{"formula": "Ba2MnNbO6", "sg": "Fm-3m", "case": "spins ferromagnetic", "xc": "r²SCAN", "magnetic moment [μ_B/atom]": 0.40}
{"formula": "C6Cl4Te6Ru2", "sg": "C2/m", "case": "at p = 2 GPa", "xc": "LDA", "hole eff. mass (directional harmonic avg.) [m_e]": 1.007}
{"formula": "Nb3RhCo4Ir4", "sg": "P2/m", "xc": "PBEsol+DMFT", "largest persistent d-electron local moment in the paramagnet [μ_B]": 0.289, "largest equal-time local magnetic moment of any d shell [μ_B]": 1.706, "quasi-particle mass in units of the bare band mass": 1.363}
{"formula": "Mn6Te5S", "sg": "R3", "case": "uniaxial [11-20] strain of -0.8%", "xc": "HISS", "calculated Eg^dir [eV]": 1.987, "largest single-site spin moment (m_max) [μ_B]": 4.619}
{"formula": "In3BN3Sb", "sg": "P3m1", "xc": "SCAN+rVV10", "calculated energy band gap [eV]": 0.00}
{"formula": "chalcopyrite ZnGeAs2", "case": "uniaxial [100] strain of +0.8%", "xc": "HSE06", "calculated Eg^dir [eV]": 0.989, "elastic strain energy [meV atom⁻¹]": 0.331, "uniaxial stress (tension positive) [GPa]": 0.645, "experiment": "unstrained ZnGeAs2 (chalcopyrite, I-42d): band gap = 1.15 eV (300 K)"}
{"formula": "Cu2GeSe3", "sg": "Cmc2_1", "case": "ε_biax = -0.5% in the (010) plane", "xc": "TASK", "calculated energy band gap [eV]": 0.50, "experiment": "unstrained Cu2GeSe3 (Imm2): band gap = 0.78 eV"}
{"formula": "Zr2FeIr", "sg": "P4/mmm", "xc": "MN15-L", "magnetic moment [μ_B/atom]": 0.21}
{"formula": "TaCoGe2", "sg": "P4/nmm", "xc": "LDA", "mean atomic volume [Å³/atom]": 14.1}
{"formula": "face-centered cubic Ar", "xc": "HSE06+D3", "remark": "doubtful: two programs disagree under rVV10", "mean atomic volume [Å³/atom]": 42.5}
{"formula": "In5GaAlAs7", "sg": "R3m", "xc": "vdW-DF-cx", "remark": "doubtful: it includes the strain energy of another functional's geometry", "enthalpy of formation [eV per atom]": -0.09}
{"formula": "Cd2WNbN4", "sg": "P-6m2", "case": "at p = 10 GPa", "xc": "PBEsol", "mean atomic volume [Å³/atom]": 11.1}
{"formula": "Hf3Ge2", "sg": "P4/mbm", "case": "-3.6% biaxial strain in the (001) plane", "xc": "r²SCAN", "mean atomic volume [Å³/atom]": 17.9}
{"formula": "Au5In", "sg": "P4/mmm", "xc": "HSE06", "mean atomic volume [Å³/atom]": 18.6}
{"formula": "NiCuCl6", "sg": "R-3", "xc": "SCAN+rVV10", "remark": "doubtful: it includes the strain energy of another functional's geometry", "enthalpy of formation [eV per atom]": -0.58}
{"formula": "Co2Ag3Al3", "sg": "P4/mmm", "case": "at p = 2.5 GPa", "xc": "PBEsol", "mean atomic volume [Å³/atom]": 13.8}
{"formula": "VPt2Se6", "sg": "P-3m1", "xc": "TM", "remark": "doubtful: it includes the strain energy of another functional's geometry", "enthalpy of formation [eV per atom]": -0.46}
{"formula": "C10H8Br2Fe", "sg": "P2_1", "case": "at p = 2 GPa", "xc": "HSE06+D3(BJ)", "calculated Eg^dir [eV]": 4.922}
{"formula": "ordered Hf0.6Ti0.4SSe", "sg": "Cm", "case": "-3% biaxial strain in (010), no Poisson relaxation", "xc": "vdW-DF-cx", "DOS near EF (about ±0.4 eV) [states/eV per atom]": 0.224}
{"formula": "Ba2WO5", "sg": "Pnma", "case": "ε_biax = +1.5% in the (001) plane", "xc": "HSE12s", "calculated energy band gap [eV]": 4.46, "experiment": "unstrained Ba2WO5 (Pnma): band gap = 3.9 eV (powder, UV-vis diffuse reflectance)"}
{"formula": "Sc3Sn2N4", "sg": "R-3m", "xc": "HSE06", "mean atomic volume [Å³/atom]": 17.0}
{"formula": "HgPbSe", "sg": "P3m1", "xc": "PBEsol", "mean atomic volume [Å³/atom]": 28.3}
{"formula": "Sr2MgH6", "sg": "P-3m1", "xc": "r²SCAN", "B0 [GPa]": 47}
{"formula": "Co3CuNi4", "sg": "P2/m", "xc": "PBEsol", "enthalpy of formation [eV per atom]": 0.04}
{"formula": "quaternary Heusler CrFeCoGe", "sg": "F-43m", "xc": "WC", "mean atomic volume [Å³/atom]": 11.4}
{"formula": "YLuN2", "sg": "P-3m1", "case": "at p = 8 GPa", "xc": "HSE06", "calculated Eg^dir [eV]": 1.451, "median optical transition energy [eV]": 4.956}
{"formula": "CaLa3Rh2Si2", "sg": "P1", "xc": "r²SCAN", "mean atomic volume [Å³/atom]": 24.9}
{"formula": "scheelite-type LuVO4", "sg": "I41/a", "case": "+2.25% shear strain between [001] and [100]", "xc": "HSE06", "calculated Eg^dir [eV]": 4.135, "experiment": "unstrained LuVO4 (I41/amd): band gap = 3.8 eV (single crystal)"}
{"formula": "AsPO4", "sg": "I41/a", "case": "at 6 GPa", "xc": "HSE06", "calculated energy band gap [eV]": 4.58}
{"formula": "Mg3CdPbSeTe4", "sg": "Cm", "xc": "GAM", "electron effective mass [m_e]": 0.44}
{"formula": "PtCo3Al4", "sg": "Im-3m", "xc": "PBEsol", "C44 [GPa]": 136.7, "largest single-site spin moment (m_max) [μ_B]": 0.457, "Poisson's ratio from the Hill-averaged bulk and shear moduli": 0.316, "longitudinal wave velocity of the polycrystalline aggregate [km/s]": 6.016, "aggregate shear-wave velocity VS [km/s]": 3.122, "Debye temperature ΘD from the average sound velocity [K]": 452.4}
{"formula": "Hf2CrIr", "sg": "P4/mmm", "xc": "PBEsol", "enthalpy of formation [eV per atom]": -0.44}